With DFT-PBEsol, we obtain for Fe₂Pt₃Ni₃ (space group P4mm, no. 99) (-2% biaxial strain parallel to (001)) a cell volume per atom of 12.4 Å^3/atom.
Calculations on HfTiV₂O₈ (space group Cmm2, no. 35) with DFT-PBEsol yield a cell volume per atom of 10.5 Å^3/atom.
Calculations on bilayer Ruddlesden–Popper La₃Ni₂O₇ (space group Cmcm, no. 63) with PBE+U yield a cell volume per atom of 12.9 Å^3/atom. When La3Ni2O7 (Cmcm) is measured, the volume is 12.56 Å³/atom (diffraction).
Calculations on Fe₆PtAu (space group P4/mmm, no. 123) (uniaxial strain ε = +0.75% along [110]) with MACE-MPA-0 (machine-learned potential) yield a cell volume per atom of 13.3 Å^3/atom.
Calculations on Zn₂MnFe₃O₈ (space group C2/m, no. 12) with PBE+U yield a cell volume per atom of 11.1 Å^3/atom.
With MACE-MPA-0 (machine-learned potential), we obtain for K₂O₆IBr (space group Cm, no. 8) a cell volume per atom of 19.4 Å^3/atom.
Calculations on WVN2 (space group P63/mmc) with DFT-PBE yield a cell volume per atom of 9.4 Å^3/atom.
With SevenNet-0 (machine-learned potential), we obtain for ZnSiO₃ (space group Ibam, no. 72) (uniaxial strain ε = -1% along [010]) a cell volume per atom of 14.4 Å^3/atom. Experiment gives unstrained ZnSiO3 (C2/c) a volume of 11.05 Å³/atom (diffraction).
With GFN1-xTB (tight binding), we obtain for CSi₇ (space group R3m, no. 160) a cell volume per atom of 19.3 Å^3/atom.
Calculations on MgV2O6 (space group C2/m) with DFT-PBEsol yield a cell volume per atom of 13.1 Å^3/atom. In experiments on MgV2O6 (C2/m), the volume is 11.28 Å³/atom (diffraction).
Calculations on TiPdSi2 (space group P21/m) (at 9 GPa) with DFT-PBEsol yield a cell volume per atom of 13.9 Å^3/atom.
With DFT (r2SCAN), we obtain for Cu₂ScAlO₄ (space group C2/m, no. 12) a cell volume per atom of 11.4 Å^3/atom.